DFT results

Crystal & Symmetry & System & experiment & Theory & Remark & Result \\
\hline
Co2AlGa2 & P-3m1, #164 & - & - & r2SCAN meta-GGA & - & single-crystal elastic constant C33 349.1 GPa; single-crystal elastic constant C44 66.77 GPa; ν (Hill average) 0.279; longitudinal acoustic velocity (polycrystalline average) 6.074 km/s; polycrystalline shear wave velocity 3.365 km/s; Debye temperature from elastic constants 470.9 K \\
LuZr4TiGe4 & P4/m, #83 & - & - & revTPSS & - & density of electronic states g(E) within roughly 0.2 eV on either side of the Fermi level 0.939 states/eV per atom \\
WO2 (tungsten(IV) oxide) & I41/a, #88 & - & WO2 (P21/c): volume = 11.09 Å³/atom (diffraction) & r2SCAN meta-GGA & - & mean atomic volume 11.1 A^3/atom \\
Sn2SSe3 & C2/m, #12 & C2/m ordered phase, 39% dissimilar pairs & - & r²SCAN+D3(BJ)-ATM & - & formation energy per atom -0.36 eV atom⁻¹ \\
Cs2PbHfSe4 & P2/m, #10 & - & - & SCAN+rVV10 & - & calculated minimum direct band gap 0.946 eV \\
ScSeS & P-1, #2 & - & - & r2SCAN meta-GGA & - & lattice parameter a 3.890 Å; b 5.147 Å; cell parameter along the c axis 6.977 Å; D_calc 4.037 g/cm3; ⟨dNN⟩ 2.483 Å \\
1T-niobium(IV) selenide & - & +1.2% uniaxial strain parallel to [11-20] & unstrained NbSe2 (P-6m2): volume = 22.24 Å³/atom (diffraction) & HSE06+D3(BJ) & - & mean atomic volume 20.0 A^3/atom \\
C18Br6 & Fdd2, #43 & at 1.5 GPa & C18Br6 (Fdd2) at ambient pressure: volume = 19.28 Å³/atom (150 K, diffraction) & SevenNet-l3i5+D3(BJ) (machine-learned potential) & - & mean atomic volume 17.7 A^3/atom \\
Zr2Sn & P63/mmc, #194 & - & - & PET-MAD-S 1.6 (machine-learned potential) & - & mean atomic volume 22.1 A^3/atom \\
gamma-TiAl & P4/mmm & +3% shear strain between [110] and [001] & - & LAK & - & density of electronic states g(E) within roughly 0.2 eV on either side of the Fermi level 0.765 states/eV per atom; mean Fermi speed 4.203 10⁵ m/s; E_strained − E_unstrained 5.971 meV per atom; shear component of the stress tensor 3.912 GPa \\
CsTmS2 & P63/mmc & - & - & DFT (PBEsol) & - & total magnetic moment per atom 0.50 μB/atom \\
K2NiF4-type dicalcium germanate & I4/mmm, #139 & under biaxial strain of +0.75% in the (001) plane & - & B1WC & - & calculated band gap 4.72 eV \\
P (elemental phosphorus) & R-3m, #166 & [0001] axis strained by +2.4%, remaining dimensions unchanged & unstrained P (black phosphorus, Cmce): band gap = 0.3 eV (direct) & vdW-DF-cx & - & calculated minimum direct band gap 3.235 eV \\
MgZn3Se4 & P-43m, #215 & - & - & r²SCAN+SOC & - & mean atomic volume 23.6 A^3/atom \\
PtGe4S3Te2 & I4mm, #107 & - & - & DFT (PBEsol) & - & mean atomic volume 21.3 A^3/atom \\
ilmenite-type magnesium metagermanate & R-3, #148 & -1% uniaxial strain parallel to [0001] & unstrained MgGeO3 (Pbca): optical gap = 5.68 eV (polycrystal, 295 K, diffuse reflectance) & DD-r²SCANH & - & calculated band gap 7.57 eV \\
PdPtCu2O4 & P2/m & - & - & r2SCAN meta-GGA & - & minimum first-shell distance around Pt 1.922 Å; distance from platinum to the furthest atom in its first coordination sphere 1.922 Å \\
Al2TeO6 & P-31m, #162 & +3% biaxial strain parallel to (11-20), zero out-of-plane strain & - & HSE03 & - & calculated band gap 2.77 eV \\
CuCdGe2As4 & I-4 & - & - & MACE-MPA-0 (machine-learned potential) & - & minimum optical phonon frequency ω_min at the Γ point (imaginary modes negative) 50.30 1/cm \\
V2Pt3 & Cmcm, #63 & keeping the V2Ni3 lattice & - & HSE06 hybrid DFT & - & density of electronic states g(E) within roughly 0.2 eV on either side of the Fermi level 0.524 states/eV per atom \\
HfZrMoSe6 & R3 & - & - & DFT-LDA & doubtful & formation energy per atom -1.00 eV atom⁻¹ \\
MgYRh2Sn2 & P-3m1, #164 & keeping the MgYRh2Ge2 lattice & - & MACE-MPA-0 (machine-learned potential) & - & bulk modulus B 172 GPa \\
NiPb4 & P3121, #152 & - & - & r2SCAN meta-GGA & - & D_calc 11.33 g/cm3; ⟨dNN⟩ 2.804 Å; lattice parameter a 7.050 Å; cell parameter along the c axis 9.066 Å; d_avg (Pb site to first-shell neighbours) 3.075 Å \\
H2VO3 & C2/c, #15 & without spin polarization & H2VO3 (duttonite, C2/c): density = 3.24 g/cm³ & r²SCAN+D3(BJ) & - & lattice parameter a 10.53 Å; cell parameter along the c axis 5.641 Å; D_calc 3.549 g/cm3 \\
CoCuAl & F-43m, #216 & - & - & PET-OMat-S (machine-learned potential) & - & bulk modulus B 120 GPa \\
rocksalt scandium monophosphide & Fm-3m, #225 & - & - & BLYP & - & polycrystalline shear modulus in the Voigt-Reuss-Hill approximation 59.92 GPa; Young's modulus (Voigt–Reuss–Hill average) 146.3 GPa; single-crystal elastic constant C11 185.0 GPa; single-crystal elastic constant C12 38.73 GPa; single-crystal elastic constant C44 52.44 GPa; ν (Hill average) 0.221 \\
TaCoNiAl5 & Pmm2, #25 & - & - & r2SCAN meta-GGA & - & mean atomic volume 13.8 A^3/atom \\
C7H5NO5 & P-1 & -1.6% biaxial strain in the (100) plane & - & HSE06+D3 & - & calculated minimum direct band gap 3.635 eV; E_strained − E_unstrained 0.555 meV per atom; mean biaxial stress (tension positive) -0.384 GPa \\
ε-FeSi & P213 & -4.5% biaxial strain in the (110) plane & - & PBEsol+DMFT & - & max. long-lived d moment (PM state) 0.256 μ_B; maximum instantaneous local moment of a d shell 1.577 μ_B; m*/m_band 1.373 \\
Hf3Zr3GeSi2 & P-62m & - & - & DFT (PBEsol) & - & minimum optical phonon frequency ω_min at the Γ point (imaginary modes negative) 99.08 1/cm \\
C20H13Br2As & P-1 & - & - & rVV10 & - & mean atomic volume 11.5 A^3/atom \\
Ta11W & Cmmm & +4.5% biaxial strain in the (001) plane & - & r2SCAN meta-GGA & - & density of electronic states g(E) within roughly 0.4 eV on either side of the Fermi level 1.207 states/eV per atom; E_strained − E_unstrained 48.55 meV per atom; mean biaxial stress (tension positive) 7.697 GPa \\